Simulation summary

* trigonal NiSn4 (P3_121), keeping the IrSn4 lattice: optB88-vdW DOS within ~0.4 eV of EF 0.450 states/eV per atom
* rhombohedral ordered Ti0.5Hf0.5N (R-3m): HSE06 hybrid DFT DOS within ~0.2 eV of EF 0.308 states/eV per atom, average Fermi velocity 7.926 10⁵ m/s
* rhombohedral C7Si4W3 (R3m), 7.5 GPa: PET-OMat-S (machine-learned potential) V/N 11 A^3/atom
* monoclinic Bi2ClS4Y (C2/m), 1.5 GPa: r2SCAN meta-GGA maximum first-shell S–neighbour separation r_max 2.746 Å, relative change in volume ΔV/V0 -3.520 %
* Ni8Zn5HgGe2 (Cmmm), +0.8% biaxial strain in the (001) plane: SevenNet-0 (machine-learned potential) energy difference ΔE with respect to the unstrained lattice 0.640 meV per atom, mean in-plane normal stress in the tension-positive convention 1.028 GPa
* TiAl7 (Fm-3m): HSEsol calculated energy gap 0.0 eV
* ErTlS2 (R-3m): DFT (PBEsol) DOS within ~0.2 eV of EF 1.544 states/eV per atom, average Fermi velocity 0.657 10⁵ m/s, electron spin polarization in an energy window around EF -93.81 %, largest atomic spin magnetic moment 2.697 Bohr magnetons
* trigonal MoNbSe4 (P-3m1), +1.5% [11-20] uniaxial strain, lateral dimensions fixed: HSE06+D3(BJ) calculated energy gap 0.0 eV
* tetragonal Bi2GeTe4 (I-4m2): rSCAN calculated energy gap 0.0 eV [expt.: Bi2GeTe4 (alloy, R-3m): band gap 0.18 eV (10 K, photon-energy-dependent ARPES)]
* monoclinic ordered Ta0.2Nb0.8Ru (P2/m), 7.5 GPa: DFT (PBEsol) V/N 15 A^3/atom
* trigonal O6SrTeZr (P312): r2SCAN meta-GGA single-crystal elastic constant C13 52.48 GPa, single-crystal elastic constant C33 95.25 GPa, single-crystal elastic constant C44 40.00 GPa, ν (Hill average) 0.298, longitudinal sound velocity vl (polycrystalline) 5.581 km s⁻¹, transverse acoustic velocity vT in polycrystalline form 2.991 km s⁻¹
* tetragonal Cu3IrNi3 (I4mm): DFT (PBEsol) V/N 11 A^3/atom
* CaAg2S2 (P-3m1), at 5 GPa: HSE06 hybrid DFT calculated energy gap 2.0 eV
* hexagonal MnSb3Zr5 (P6_3/mcm), AFM stacking of FM (0001) layers: DFT (PBEsol) DOS within ~0.4 eV of EF 0.810 states/eV per atom, largest atomic spin magnetic moment 0.000 Bohr magnetons, energy difference ΔE with respect to the ferromagnetically initialised state 19.87 meV per Mn atom
* monoclinic Pb6S2SeTe3 (C2/m), biaxially strained by +0.75% in the (001) plane: SevenNet-0 (machine-learned potential) energy difference ΔE with respect to the unstrained lattice 0.520 meV per atom, mean in-plane normal stress in the tension-positive convention 0.354 GPa
* NbPtNi2Al4 (R3m): r2SCAN meta-GGA mass per unit volume 7.708 g/cc, nearest-neighbor distance averaged over all atoms 2.498 Å, a-axis length 4.128 Å, lattice parameter c 22.48 Å, ⟨dNN⟩ (Nb site, 14-fold coordination) 2.912 Å